First-principles data

[DFT (r2SCAN)] S1 Se1 Sn1, nanosheet, in-plane uniaxial ε = +0.75%, ⊥ shortest lattice translation: calculated minimum direct energy gap = 1.671 eV
[HSE06@PBE] ordered Hf0.5Zr0.5O2 (#115), under biaxial strain of -2% in the (001) plane: calculated minimum direct energy gap = 6.476 eV
[HSE06@PBE] cubic CaF2, under biaxial strain of +1.2% in the (001) plane: calculated minimum direct energy gap = 9.620 eV [lab value: unstrained CaF2 (Fm-3m): smallest direct gap 12.1 eV (far-UV reflectance)]
[DFT (LDA)] SnC2O6 (C222): calculated minimum direct energy gap = 1.991 eV
[DFT (LDA)] Hf2 O6 Sn1 Sr1 (#123), at 3 GPa: calculated minimum direct energy gap = 2.962 eV
[PBE0] Hg1 S1 Se1 Te2 Zn3 (#8): calculated minimum direct energy gap = 1.816 eV
[HSE06@PBE] B1 Ga1 N4 Y2 (#8): calculated minimum direct energy gap = 1.540 eV
[HSE06@PBE] 4H-SiC: calculated minimum direct energy gap = 4.414 eV [lab value: SiC (cubic, F-43m): smallest direct gap 6.0 eV (300 K)]
[DFT (LDA)] ordered PbS0.8Se0.2 (#139) (remark: doubtful: the gap is so narrow that the bands may be crossed or inverted): calculated minimum direct energy gap = 0.022 eV
[mBJ] Ge1 P4 Si1 Zn2 (#7), under biaxial strain of +2.4% in the (010) plane: calculated minimum direct energy gap = 1.880 eV
[DFT (LDA)] cristobalite-type AlPO4 (I-4): calculated minimum direct energy gap = 6.320 eV
[HSE06@PBE] Ge2 N2 O1 (#36), uniaxial [010] strain of +3%: calculated minimum direct energy gap = 4.156 eV
[HSE06@PBE] Br3 Cs1 Pb1 (#38) (remark: doubtful: the k-mesh, or the interpolation on it, may be too coarse): calculated minimum direct energy gap = 2.550 eV
[hybrid DFT (HSE06)] Al1 N6 Sc5 (#146), at the lattice parameters of Ga5AlN6: calculated minimum direct energy gap = 4.608 eV
[GW (G0W0 from PBEsol)] B20 FeSi, uniaxial [111] strain of +0.8% (remark: doubtful: the gap is so narrow that the bands may be crossed or inverted): calculated minimum direct energy gap = 0.140 eV [lab value: unstrained FeSi (P213): smallest direct gap 0.08 eV (single crystal, 4.2 K, infrared reflectivity and THz spectroscopy)]
[RPBE+D3] Sb3GaSe4Te2, sheet, +6% biaxial strain in its plane: calculated minimum direct energy gap = 0.645 eV